DFT results

When BaMg4Sn2 [P42/mnm] is calculated with r2SCAN, the mean imaginary dielectric constant ε₂ due to interband transitions at wavelengths of 800 to 2500 nm is 29.
We ran r2SCAN on Li2Ti2RhIrGa2 [P-4m2, No. 115] and found that its magnetic moment per atom is 0.20 Bohr magnetons per atom.
We ran HSE06 on Ru2Rh4Pt3 [C2/m] and found that its calculated E_g is 0.00 eV.
We ran r2SCAN+rVV10 on C3H5N13O2 [C2/c] and found that its average net Bader charge per C atom is 1.31 e, its average net Bader charge per H atom is 0.56 e, its average net Bader charge per O atom is -0.67 e and its average net Bader charge per N atom is -0.42 e.
We ran r2SCAN+rVV10 on Tl2Cd(TeO3)2 [C2/m, No. 12] and found that its electron band mass is 0.61 m0.
We ran r2SCAN on the molybdenum platinum silicide MoPt2Si3 [Pmc2_1, No. 26] and found that its abs. cross section per particle volume (small sphere in water, 400–700 nm) is 8.5 μm²/μm³ and its abs. cross section per particle volume (small sphere in water, 700–1350 nm) is 4.5 μm²/μm³.
We ran r2SCAN on intermetallic ScRh5Ga4 [P4/mmm, No. 123] and found that its unscreened free-carrier plasma energy ħω_p is 3.81 eV, its lowest unscreened intraband plasma energy over electric-field directions is 3.15 eV, its lowest bulk plasmon energy is 13.41 eV, its absorptance averaged over the solar spectrum in the opaque limit is 47 %, its visible light transmittance of a 10 nm film is 27 % and its bandwidth of hyperbolic dispersion is 0.00 eV.
We ran r2SCAN on intermetallic Sc2Ni2Cu [P4/mbm, No. 127] and found that its average net Bader charge per Sc atom is 1.53 e, its average net Bader charge per Ni atom is -1.21 e and its average net Bader charge per Cu atom is -0.64 e.
We ran r2SCAN on the hafnium chromium zinc carbide Hf2Cr4Zn3C3 [C2/c, No. 15] and found that its distance between the nearest chromium and carbon atoms is 1.97 Å, its distance between the nearest hafnium and carbon atoms is 2.25 Å and its minimum Zn–Zn interatomic distance is 2.59 Å.
When the yttrium platinum oxide Y3PtO [Cmcm, No. 63] is calculated with r2SCAN, the unscreened free-carrier plasma energy ħω_p is 2.48 eV, the lowest unscreened intraband plasma energy over electric-field directions is 1.44 eV, the lowest bulk plasmon energy is 12.72 eV, the quasi-static Q_LSPR (−ε_1/ε_2) at 633 nm is 0.13, the absorptance averaged over the solar spectrum in the opaque limit is 49 % and the visible light transmittance of a 10 nm film is 39 %.
When C3H14N2O11S2U (P2/c) is measured, the volume is 9.48 Å³/atom (150 K, diffraction). When C3H14N2O11S2U [P2/c, No. 13] is calculated with r2SCAN+rVV10, the cell volume per atom is 9.3 Å³/atom.
When AuTa2S4 [Imm2] is calculated with r2SCAN, the abs. cross section per particle volume (small sphere in water, 400–700 nm) is 7.0 μm²/μm³ and the abs. cross section per particle volume (small sphere in water, 700–1350 nm) is 0.91 μm²/μm³.
We ran r2SCAN with spin–orbit coupling on AcCdIO6 [P312, No. 149] and found that its r2SCAN+SOC band gap is 2.72 eV.
When C10H12O4S [P2_1, No. 4] is calculated with r2SCAN+rVV10, the modulus of rigidity (G) is 6.5 GPa, the Young's modulus is 16.4 GPa, the transverse contraction ratio is 0.27, the ρ is 1.50 g/cm^3, the hydrostatic bulk modulus is 11.7 GPa and the universal anisotropic index is 1.2.
When Zn3PCl3 [Pm, No. 6] is calculated with r2SCAN+rVV10, the number of 3d electrons per zinc atom in filled states is 10, the DOS-weighted average of E − E_VBM over occupied Zn 3d states is -6.81 eV, the number of 3p electrons per phosphorus atom in filled states is 4.7, the DOS-weighted average of E − E_VBM over occupied P 3p states is -2.13 eV, the number of 3p electrons per chlorine atom in filled states is 5.7 and the DOS-weighted average of E − E_VBM over occupied Cl 3p states is -4.06 eV.
We ran r2SCAN+rVV10 on the barium scandium antimonide Ba3ScSb3 [P2_1/c, No. 14] and found that its electron effective mass along a direction 14° from [101] is 1.5 m0, its electron effective mass along [010] is 1.6 m0 and its electron effective mass along a direction 5° from [10−1] is 2.1 m0.